{"formula": "rhombohedral Sn3Te2Se", "sg": "R32", "xc": "optPBE-vdW", "volume [Å^3/atom]": 32}
{"formula": "cubic CoNiAl2", "sg": "Fm-3m", "xc": "SCAN", "formation energy from the elements [eV per atom]": -0.8}
{"formula": "monoclinic Ge3Se2Te", "sg": "P2/m", "xc": "PET-OMAD-S (machine-learned potential)", "volume [Å^3/atom]": 23}
{"formula": "InZnVF6", "sg": "P312", "case": "spins alternating (0001) planes", "xc": "r2SCAN meta-GGA", "lattice parameter a [Å]": 5.356, "c lattice constant [Å]": 5.817, "ρ [g/cm^3]": 3.966, "avg. NN distance r_NN [Å]": 2.049}
{"formula": "tetragonal IrCoSi", "sg": "P4/nmm", "xc": "PBEsol+SOC", "N(E) within ~0.2 eV of E_F [states/eV per atom]": 1.039}
{"formula": "rhombohedral Re3VS4Te4", "sg": "R3m", "xc": "DFT (PBEsol)", "volume [Å^3/atom]": 21}
{"formula": "cubic Nb4GaTe8", "sg": "F-43m", "xc": "PBEsol+DMFT", "highest long-lived on-site d-electron moment in the paramagnetic (PM) phase [μ_B]": 0.285, "maximum instantaneous local moment of a d shell [μ_B]": 1.778, "effective mass enhancement": 1.217}
{"formula": "rhombohedral ordered Hg0.4Zn0.6Se0.6Te0.4", "sg": "R3m", "xc": "Stillinger-Weber (force field)", "remark": "without LO-TO splitting", "maximum zone-center phonon frequency (no LO-TO splitting) [cm-1]": 312}
{"formula": "rhombohedral Mg3CrO6", "sg": "R3", "xc": "B1WC", "calculated band gap E_g [eV]": 2.1}
{"formula": "monoclinic dicesium uranyl tetrachloride", "sg": "C2/m", "case": "+0.75% (001) biaxial strain", "xc": "r2SCAN meta-GGA", "first-shell U bond distance (max.) [Å]": 1.780}
{"formula": "tetragonal NbCo4Ti5", "sg": "P4/mmm", "case": "at 9 gigapascals", "xc": "DFT (PBEsol)", "volume [Å^3/atom]": 13}
{"formula": "tetragonal Li2SrNb2O7", "sg": "I4/mmm", "xc": "WC", "average electron effective mass [m_0]": 0.39}
{"formula": "rhombohedral LaInS2", "sg": "R-3m", "case": "at 1.5 gigapascals", "xc": "HSE06 hybrid DFT", "relative volume variation [%]": -3.347}
{"formula": "monoclinic Ba2Ru3O8", "sg": "C2/m", "xc": "MACE-MPA-0 (machine-learned potential)", "B_0 [GPa]": 101}
{"formula": "monoclinic C10H4Br4N2", "sg": "Cc", "case": "at 6 gigapascals", "xc": "HSE06+D3(BJ)", "calculated band gap E_g [eV]": 3.7}
{"formula": "TlSe-type In0.5Ga0.5Te", "xc": "HSE06 hybrid DFT", "remark": "doubtful: it includes the strain energy of another functional's geometry", "formation energy from the elements [eV per atom]": -0.4}
{"formula": "orthorhombic KCr2F7", "sg": "Cmmm", "xc": "HSE12s", "remark": "not the ground state", "net magnetization [Bohr magnetons per atom]": 0.6}
{"formula": "hexagonal Ti3C2Si", "sg": "P6_3/mmc", "xc": "rSCAN", "N(E) within ~0.4 eV of E_F [states/eV per atom]": 0.303}
{"formula": "trigonal InGa5P2Sb4", "sg": "P3m1", "case": "+0.75% (0001) biaxial strain", "xc": "SOGGA", "strain energy per atom [meV per atom]": 1.026, "average in-plane stress (tensile positive) [GPa]": 0.925}
{"formula": "LaZnAl2Ga", "sg": "I4mm", "xc": "vdW-DF-C09", "volume [Å^3/atom]": 20}
{"formula": "CsPo", "sg": "Pbam", "case": "+2% biaxial strain in the (001) plane", "xc": "DFT (PBEsol)", "average electron effective mass [m_0]": 0.62}
{"formula": "melilite-type Sr2CoGe2O7", "xc": "PBE+U", "volume [Å^3/atom]": 15, "experimental value": "volume 14.81 Å³/atom (diffraction)"}
{"formula": "rhombohedral Mg4Pt2PdAg", "sg": "R-3m", "xc": "PET-OMat-S (machine-learned potential)", "G_VRH [GPa]": 23.95, "Young's modulus (Voigt–Reuss–Hill average) [GPa]": 66.35, "second-order elastic constant C11 [GPa]": 158.7, "second-order elastic constant C12 [GPa]": 74.92, "second-order elastic constant C13 [GPa]": 55.53, "second-order elastic constant C33 [GPa]": 177.1}
{"formula": "stannite-type Cu2ZnSiTe4", "case": "-3% (110) biaxial strain", "xc": "DFT (PBEsol)", "volume [Å^3/atom]": 25}